Experiment gives GeTe (R3m) an electron affinity of 4.2 eV (2e+20 carriers per cm³, from Al-Al2O3-GeTe junction, tunnelling).
Q: What does DFT (r2SCAN) give for a (11-20) slab of alpha-GeTe (space group R3m) (4.2 Å film)?
A: The electron affinity is 4.10 eV.

Experimentally, In0.75Ga0.25P (P63mc) has a band gap of 1.6 eV (nanostructure, 10 K, photoluminescence assigned to band-to-band emission).
Q: What does hybrid DFT (HSE06) give for the neutral In vacancy (site 1 of 3) in indium gallium phosphide In3GaP4 (space group Cm) (32-atom cell) (remark: doubtful: the run may have ended in a false, metastable or unconverged electronic or spin state)?
A: The theoretical widest gap near the Fermi level is 1.038 eV, the net spin moment of the cell is 0.029 μB and the largest spin moment on one atom is 0.017 μB.

Q: What does PBE+D3 give for a (11-20) slab of BGaSb2 (space group P3m1) (4.0 Å film)?
A: The electron affinity is 3.92 eV.

As measured, Cu (phase not stated) has a work function of 4.59 eV (one particular crystal face).
Q: What does DFT (LDA) give for the (0001) surface of hcp Cu (space group P63/mmc) (8.3 Å film)?
A: The work function is 5.25 eV.

Task: estimate the MACE-MPA-0+D3(BJ) (machine-learned potential) result for HfSnSi2O8 (space group I-4m2).
Answer: formation energy -2.88 eV/atom

Q: What does vdW-DF-cx give for neutral antisite S on the Sb sublattice (3-fold site) in SSb2Te2 (space group R3m) (35-atom cell)?
A: The theoretical gap between filled and empty levels is 0.000 eV.

Q: What does MACE-MPA-0 (machine-learned potential) give for the barium strontium tin oxide Ba3SrSn4O12 (space group P-42m)?
A: The volume is 14.4 Å³/atom.

Q: What does DFT (LDA) give for a (11-20) slab of PbSeSnTe (space group R3m) (6.7 Å film) (remark: doubtful: it includes the strain energy of another functional's geometry)?
A: The surface energy is 0.57 J/m2.

Task: estimate the DFT-PBE result for Cl on the S site in silver bismuth sulfide AgBiS (space group Pnma) (1 in 8).
Answer: lattice constant a 12.33 Å, lattice constant b 4.463 Å, lattice constant c 6.488 Å, mean distance from the doped site to its 4 nearest neighbours 3.111 Å and change in volume per atom 1.688 %

In experiments on bulk GaP (F-43m), the smallest direct gap is 2.78 eV (E0 end point of the alloy series).
Q: What does LAK give for a (110) slab of zincblende GaP (11.7 Å film)?
A: The theoretical smallest direct gap is 2.453 eV.

Q: What does DFT-PBEsol give for a (110)-cut slab of Pt-Ga compound PtGa (about 10 Å thick, with Al for the outermost Ga)?
A: The mean distance to the nearest neighbour is 2.512 Å, the height between the outermost atoms is 9.531 Å and the distance from a replaced site to the nearest atom of the rest of the film is 2.476 Å.

Q: What does DFT (LDA) give for the neutral N vacancy in a sheet of BN (32-atom cell)?
A: The ionization potential is 3.44 eV.

Task: estimate the DFT-PBEsol result for neutral antisite Al on the Ga sublattice (site 1 of 2) in gallium aluminum phosphide GaAlP2 (space group R3m) (under -2.4% of biaxial strain in the (0001) plane ({111} on the underlying cubic axes), 32-atom cell, from the pure elements).
Answer: formation energy -0.32 eV

Q: What does DFT-PBE give for the platinum aluminum germanide Pt4Al3Ge (space group R3) (remark: doubtful: it includes the strain energy of another functional's geometry)?
A: The formation energy is -0.82 eV/atom.

Task: estimate the DFT-PBEsol result for the lithium sodium silver oxide LiNaAg2O2 (space group C2/c) (remark: doubtful: it includes the strain energy of another functional's geometry).
Answer: formation energy -0.86 eV/atom

Q: What does DFT-PBEsol give for the neutral N vacancy (next to 2 Hf and 4 Zr) in hafnium zirconium nitride HfZr3N4 (space group P-1) (32-atom cell, from the pure elements)?
A: The formation energy is 3.54 eV.

Task: estimate the DFT-PBEsol result for NiH (space group Fm-3m).
Answer: theoretical band gap 0.00 eV

Task: estimate the PBE+D3(BJ) result for a neutral I interstitial in ZnZrI6 (space group R3) (32-atom cell).
Answer: net spin moment of the cell 1 μB and largest spin moment on one atom 0.273 μB

Measurements on Fe0.4Ni0.6 (alloy, Fm-3m) find a saturation moment per atom of 1.45 μB.
Q: What does DFT (r2SCAN) give for the Fe-Ni compound Fe2Ni3 (space group Immm)?
A: The magnetic moment is 1.57 μB/atom.

Q: What does DFT-PBEsol give for Ge on the Si site in barium silicide BaSi2 (space group P6/mmm) (1 in 24) (remark: doubtful: the cells may differ in a second way, such as a distortion that only some of them made, so their differences needn't come from the stated change)?
A: The density of states within about 0.4 eV of the Fermi level is 0.513 states/eV per atom.

Q: What does MACE-MPA-0 (machine-learned potential) give for the Ta-Nb-Fe-Al compound TaNbFe4Al2 (space group R-3m)?
A: The elastic constant C44 is 118.2 GPa, the Poisson's ratio (Hill average) is 0.279, the longitudinal speed of sound in a polycrystal is 6.817 km/s, the transverse speed of sound in a polycrystal is 3.772 km/s and the elastic Debye temperature is 532.5 K.

Task: estimate the DFT-PBE result for the (11-20) surface of Hg2Zn2Se2TeS (space group R3m) (4.3 Å film).
Answer: theoretical band gap 1.67 eV

Task: estimate the DFT (r2SCAN) result for the (111) surface of delta-TiH2 (space group Fm-3m) (7.7 Å film).
Answer: work function 4.11 eV

Experiment gives Al2O3 (phase not stated) a mean surface energy of 0.905 J/m² (face).
Q: What does DFT (r2SCAN) give for a (100) slab of Rh2O3(II)-type Al2O3 (14.2 Å film) (remark: doubtful: it includes the strain energy of another functional's geometry)?
A: The surface energy is 1.53 J/m2.